Calculated properties

At the r2SCAN+rVV10 level, Mg4ZnO5 (I4/m) shows an E_form of -2.74 eV atom⁻¹.

At the G₀W₀@HSE06 level, rock-salt manganese monosulfide (start: HSE06) shows an Eg (G0W0/HSE06) of 3.42 eV, a minimum direct quasiparticle gap within a single spin channel (G_0W_0, HSE06 starting point) of 3.84 eV, a CBM spin splitting ΔE_CBM (G₀W₀/HSE06) of 0.00 eV and a valence band edge spin splitting (HSE06+G0W0) of 0.00 eV.

At the HSE level, GeSCl2 (Pnna) shows a calculated Eg (direct) of 4.29 eV and a bandgap calculated with spin–orbit coupling (SOC) of 4.20 eV.

At the r²SCAN level, ThRh2In2 (Cmc21) shows a modulus of rigidity (G) of 33 GPa and a tensile modulus of 90 GPa.

At the r²SCAN level, the (20-5) face of BaCu3Sb2 (C2/m, #12) shows an electron work function of 2.94 eV.

At the r²SCAN level, Y2Fe2Ni15 (R-3m, #166) shows a mean formation energy of a set of vacancies of 1.52 eV.

According to r2SCAN+U, Sr5Cu2O8 (I4/mmm, #139) has an elongation of the Wulff shape of 1, a Wulff shape flatness of 1.278, a percentage of total facet area from the dominant form in the equilibrium morphology of 54 %, a surface energy weighted by Wulff facet area fractions of 0.98 J m-2, a formation energy at a particle size of 5 nm of -2.188 eV atom⁻¹ and an equilibrium crystal shape (ECS) sphericity Ψ of 0.93.

At the HSE level, BaY2NiO5 (Immm, #71) shows a calculated bandgap energy of 3.64 eV. As measured, it has a band gap of 2.3 eV (photoemission and inverse photoemission).

According to r²SCAN, the (112) face of YPd5P (P4/mmm, #123) has an electron work function of 4.39 eV.

At the RPBE level, the (11-21) face of PrPdIn (P-62m, #189) shows a DFT-RPBE adsorption energy E_ads of H of -0.35 eV.

According to DD-r2SCANH with spin-orbit coupling, InSbO3 (R-3, #148) has an energy by which the lowest direct gap exceeds the band gap with the DD-r2SCANH functional of 0.00 eV.

According to r²SCAN, the (111) face of Ti2AuBe2 (P4/mbm, #127) has an electron work function of 4.15 eV.

At the an estimate of Ce³⁺'s light (PBEsol ΔSCF and a learned potential's force constants) level, Li4Sr3Si2N6 (C2/m) shows an estimated ΔE_Stokes(Ce³⁺) of 0.22 eV and an estimated bandwidth of each component of the Ce³⁺ emission doublet at 300 K of 194 meV.

At the r²SCAN level, a neutral O vacancy in YCu3V4O12 (Im-3) (O-rich) shows an energy of formation of 3.88 eV.

At the r²SCAN level, the (114) surface of Ni2Si (I4/mmm) (no spin) shows an electron work function of 4.94 eV. Measurements on Ni2Si (Pnma) find a work function of 4.94 eV.

At the r²SCAN level, CeTeO5 (C2/c, #15) shows a depth of the hole polaron level of 0.99 eV and a self-trapping energy EST of a hole of 0.24 eV.

According to r²SCAN, the (011) face of Y3Ag3Ga8 (Immm, #71) has a surface energy σ of 1.08 J m-2.

At the r²SCAN level, VNi2Ir (I-4m2, #119) shows an E_form of -0.33 eV atom⁻¹.

At the r2SCAN+rVV10 level, Ba5Nb2O9(O2) (C2/c) shows an incompressibility of 88 GPa.

At the HSE06, as a correction to r2SCAN+rVV10 level, the (221) face of Cu2ZnSiTeSe3 (Cm, #8) (remark: a learned potential puts a cut that couldn't be used 0.08 J/m² lower) shows an ionization potential from the HSE06 hybrid functional of 5.51 eV and a HSE06 electron affinity of 4.13 eV.

At the r²SCAN level, the (001) face of Ca3Ni3Ga8 (Immm, #71) (NM calculation) shows an electron work function of 3.46 eV.

At the r2SCAN+rVV10 level, Sr2La2O5 (Cmce, #64) shows a modulus of rigidity (G) of 49 GPa and a tensile modulus of 129 GPa.

According to r²SCAN, V_O[0] in Cu2Nb8O21 (C2/m, #12) has a total magnetic moment difference (cell with one vacancy minus perfect cell) of 0.00 μB.

According to r²SCAN, irarsite (IrAsS) (P213, #198) has an E_form of -0.70 eV atom⁻¹.

At the HSE level, Sr2Cu2ZrS5 (C2/m) shows a calculated Eg (direct) of 1.14 eV.

At the r²SCAN level, TlSmS2 (R-3m, #166) (remark: no self-trapped carrier was found) shows a self-trapping energy EST of a hole of 0.00 eV.

At the r²SCAN level, the (010) face of ScZr3N4 (Cmmm, #65) shows a surface energy σ of 1.55 J m-2.

According to r²SCAN, CaLa2Bi2 (I4/mmm) has a V/N of 35.2 Å³/atom.

At the r2SCAN, against HSE06's band edges level, interstitial Al in Bi3ScO6 (R-3) shows a depth of the deepest CTL from the closest band edge of 0.96 eV.

According to r²SCAN, the (001) surface of KRuO4 (I41/a) has an Ead of Cl using r²SCAN of 0.77 eV.

According to r²SCAN, the (3-1-21) surface of Fe7RhSe16 (R-3) (no spin) has a surface energy σ of 1.07 J m-2.

At the HSE level, tin hypothiodiphosphate (Sn2P2S6) (R-3, #148) shows a calculated Eg (direct) of 2.38 eV.